Simulation summary

non-SCC DFTB (tight binding) gives orthorhombic tridymite (SiO2) (space group C2221) ((001) plane strained biaxially by -2%) an energy relative to the unstrained structure of 2.481 meV atom⁻¹ and a mean in-plane stress σ_∥ (positive = tensile) of -1.435 GPa.
HSEsol predicts that a sheet of Sc2SeTe2 has a computed E_g of 0.71 eV.
r²SCAN predicts that beta-NiGa has a volume of 11.9 A^3/atom. Measurements on it find a volume of 12.02 Å³/atom (diffraction).
LAK predicts that TaC (space group P63mc) (constrained to the TaN lattice) has a DOS within ~0.2 eV of E_F of 0.683 states/eV per atom and a mean magnitude of the group velocity on the Fermi surface of 4.095 10⁵ m/s.